First-principles data

Task: estimate the GGA-PBE result for D88 pentatitanium trisilicide (remark: doubtful: it includes the strain energy of another functional's geometry).
Answer: formation energy from the elements -0.76 eV per atom
When it is measured, the formation enthalpy is -590 kJ/mol (direct reaction calorimetry).

Task: estimate the PET-OMAD-S (machine-learned potential) result for TaWMo3P5 (tantalum tungsten molybdenum phosphide) (P3m1).
Answer: formation energy from the elements -0.75 eV per atom

Q: What does rev-vdW-DF2 give for SrSnS3 (strontium tin sulfide) (R3m)?
A: The formation energy from the elements is -0.93 eV per atom.

Q: What does GGA-PBE give for WNbCN (Pmma) (remark: doubtful: it includes the strain energy of another functional's geometry)?
A: The formation energy from the elements is -0.52 eV per atom.

Task: estimate the TPSS result for RuCoNiSi6 (ruthenium cobalt nickel silicide) (I4mm) (remark: doubtful: it includes the strain energy of another functional's geometry).
Answer: formation energy from the elements -0.37 eV per atom

Q: What does DFT-LDA give for Hf3TiN2 (hafnium titanium nitride) (Cc) (remark: doubtful: it includes the strain energy of another functional's geometry)?
A: The formation energy from the elements is -1.47 eV per atom.

Task: estimate the MACE-MPA-0 (machine-learned potential) result for InGaSbAs (Cm).
Answer: formation energy from the elements -0.20 eV per atom

Task: estimate the GGA-PBEsol result for ZrNbTi2Si4 (zirconium niobium titanium silicide) (Pmmm).
Answer: formation energy from the elements -0.55 eV per atom

Q: What does PET-MAD-S 1.6 (machine-learned potential) give for BaGe6N8 (Imm2)?
A: The formation energy from the elements is -0.39 eV per atom.

Q: What does PBE+D3(BJ) give for NbAs2 (niobium diarsenide) (I4/mmm)?
A: The formation energy from the elements is -0.48 eV per atom.

Task: estimate the GGA-PBEsol result for Sr2Ir2O5 (strontium iridium oxide) (P4/mmm).
Answer: formation energy from the elements -1.53 eV per atom

Q: What does PBE+D3(BJ) give for WMoO4 (tungsten molybdenum oxide) (P-3m1)?
A: The formation energy from the elements is -1.89 eV per atom.

Q: What does GGA-PBEsol give for CsNiCl3 (P63/mmc)?
A: The formation energy from the elements is -1.26 eV per atom.

Q: What does PBE+U give for Na4AuVO5 (sodium gold vanadium oxide) (Cmcm)?
A: The formation energy from the elements is -1.75 eV per atom.

Task: estimate the optB88-vdW result for the Ca-La-Sc compound CaLa2Sc (P-3m1).
Answer: formation energy from the elements 0.09 eV per atom

Q: What does MS2 give for GeSnSTe (Amm2) (remark: doubtful: it includes the strain energy of another functional's geometry)?
A: The formation energy from the elements is -0.22 eV per atom.

Task: estimate the LAK result for Ba2AsTaO6 (P4/mmm) (remark: doubtful: it includes the strain energy of another functional's geometry).
Answer: formation energy from the elements -2.71 eV per atom

Q: What does GGA-PBE give for a nanosheet of Ga2Se2Te (remark: doubtful: it includes the strain energy of another functional's geometry)?
A: The formation energy from the elements is -0.33 eV per atom.

Q: What does GGA-PBEsol give for HfBaO2S (P4/mmm)?
A: The formation energy from the elements is -2.75 eV per atom.

Task: estimate the AM05 result for Be2SeSO2 (R3m).
Answer: formation energy from the elements -0.60 eV per atom

Task: estimate the PET-OMAD-S (machine-learned potential) result for Ge9Si (I-4m2).
Answer: formation energy from the elements 0.00 eV per atom

Task: estimate the GGA-PBEsol result for Y3AlO6 (R3).
Answer: formation energy from the elements -3.41 eV per atom

Q: What does GGA-PBEsol give for HfZrNb2O8 (hafnium zirconium niobium oxide) (Pmm2)?
A: The formation energy from the elements is -3.02 eV per atom.

Task: estimate the SevenNet-0 (machine-learned potential) result for NiPt3Ge2Si2 (Pm).
Answer: formation energy from the elements -0.57 eV per atom